Simulation summary

Crystal  Symmetry  Case  Functional  Result  experiment
MgAu3 intermetallic  I4/mmm, no. 139  (001) surface plane  r2SCAN  E_surf 1.1 J m⁻²  -
GaP with 10^17 zinc dopant atoms per cubic centimetre, synthesized at 900 °C with the anion share set to 0  -  -  Ours   (r2SCAN)  decimal logarithm of the hole number density per cubic centimetre 16.98; acceptor ionisation energy 0.0431 eV; log₁₀(solubility/cm⁻³) 19.31; dopant chemical potential relative to saturation -0.940 eV  -
cesium cadmium chloride Cs2CdCl4  I4/mmm, no. 139  -  LDA  formation enthalpy -1.8 eV/atom  formation enthalpy -1326 kJ/mol (powder, 298.1 K, solution calorimetry)
Pa3Ta  Pm-3m  (211) surface  PBE  E_surf 1.6 J m⁻²  -
perovskite-type Rh3YB  -  -  r2SCAN+rVV10  mass per unit volume 9.40 g/cc; energy above the convex hull of competing phases -50 meV/atom; cohesive energy E_c 6.44 eV/atom; total density of states (TDOS) at E_F 0.61 per eV per atom  -
Cu Σ5(210) with B and Ta  -  -  PBE  energy of segregation -1.62 eV per solute; strengthening/embrittling energy (positive if embrittling) -0.654 eV per solute; segregation energy of the most weakly bound segregant -1.92 eV; excess free volume per unit boundary area 0.945 angstrom  -
AlB2-type MgB2  -  -  PBE  cell volume per atom 10 Å³/atom  volume 9.68 Å³/atom (diffraction)
TiNiBi intermetallic  F-43m, no. 216  (311) surface plane  r2SCAN+rVV10  E_surf 1.3 J m⁻²  -
olivine-type Ca2SiS4  -  site: Ca2  r2SCAN+U, at the ground state's structure  Eu²⁺ 5d level depth below the CBM (est.) 0.44 eV  -
Cu: the Cu(100) surface with 1 O and 1 H added, structure deb521  -  -  Ours   (PBEsol)  relative energy (starting structure = 0) -0.19 eV  -
Ag2ZnI4  Fddd  -  HSE06  computed energy gap 2.7 eV  -
Ba3Rb6P4S16  P-4, no. 81  -  r2SCAN+rVV10  formation enthalpy -1.3 eV/atom  -